Simulation summary

- lithium copper vanadate (space group #74), -4.5% biaxial strain in the (010) plane: MACE-MPA-0 (machine-learned potential) V/N 10.1 Å^3/atom; vs measured: unstrained LiCuVO4 (Imma): volume = 10.26 Å³/atom (diffraction)
- Ti₃Co₂Ni₂Si₅ (space group #25): DFT-PBE V/N 14.2 Å^3/atom
- HfWS5 (space group I4mm): PET-MAD-S 1.6 (machine-learned potential) V/N 34.1 Å^3/atom
- SnGeSSe (space group Pmc21), -1% biaxial strain in the (001) plane: optB88-vdW V/N 25.8 Å^3/atom